Within PBEsol, Sr2ZnN2 (I4/mmm) is found to have a softest optical mode frequency at q = 0 (negative if unstable) of 110.2 cm^-1, an average lattice thermal conductivity at 300 K of 6.425 W/(m K), a phonon thermal conductivity κ_ph in the plane normal to c at 300 K of 5.840 W/(m K), a phonon thermal conductivity along the c-axis at 300 K of 7.594 W/(m K) and a lattice thermal conductivity (κ_xx + κ_yy + κ_zz)/3 at 300 K with one isotope per element of 6.576 W/(m K). Within PBEsol, rock-salt CaSe (Fm-3m) is found to have a volume of 25.3 Å3/atom. Within PET-OMAD-S (machine-learned potential), Al₂CuTi (R3m, No. 160) is found to have a volume of 14.8 Å3/atom. Ca₂AsCl (R-3m, No. 166) was studied in PBEsol, where its hole conductivity effective mass (directional harmonic mean) equals 0.561 m_0, its Hill shear modulus equals 20.77 GPa, its modulus of elasticity (Hill average) equals 52.19 GPa, its elastic tensor component C11 equals 73.11 GPa and its elastic tensor component C12 equals 24.68 GPa. Within PBEsol, GeSiC₂ (R3m, No. 160) (+3% biaxial strain in the (0001) plane) is found to have a length of lattice vector a of 3.242 Å, a c-axis lattice parameter of 16.07 Å, a ρ of 4.250 g/cm³, an avg. NN distance r_NN of 1.789 Å, a shortest Si nearest-neighbour distance of 1.976 Å and a distance from silicon to the furthest atom in its first coordination sphere of 1.976 Å. Within PBEsol, B1 sodium bromide (+1% uniaxial strain along [001]) (remark: without LO-TO splitting) is found to have a highest optical phonon frequency at Γ of 140 cm^-1. In the lab, NaBr (Fm-3m) shows a highest zone-centre phonon of 135 cm⁻¹ (film, far-infrared transmission). AlB₂N₃ (Cmc2₁, No. 36) was studied in LDA, where its hole conductivity effective mass (directional harmonic mean) equals 0.701 m_0 and its formation energy referenced to the P63mc phases of AlN and BN equals 152.7 meV atom⁻¹. Within r2SCAN, ZrAlC₂ (R-3m, No. 166) is found to have a bulk modulus B_0 of 204 GPa. platinum (Pt) (+4.5% uniaxial strain along [110], other dimensions held) was studied in PBEsol, where its electron-phonon coupling parameter equals 0.659 and its electronic mean free path at T = 300 K equals 4.899 nm. Measurements on unstrained Pt (Fm-3m) find an electron–phonon coupling constant of 0.6 (empirical, from tunnelling, Tc and specific heat). calcium carbide-I (I4/mmm, No. 139) was studied in r2SCAN, where its volume equals 16.0 Å3/atom. In experiments on CaC2 (P-1), the volume is 16.32 Å³/atom (diffraction). Within r2SCAN, TaZrSi₂ (R-3m, No. 166) is found to have a volume of 18.2 Å3/atom. BiBaLi (P6₃/mmc, No. 194) was studied in LDA, where its elastic tensor component C13 equals 21.52 GPa, its elastic tensor component C33 equals 43.55 GPa, its elastic tensor component C44 equals 28.34 GPa, its Poisson's ratio (Hill) equals 0.199, its speed of sound (longitudinal, polycrystalline) equals 3.245 km s⁻¹ and its polycrystalline shear wave velocity equals 1.989 km s⁻¹.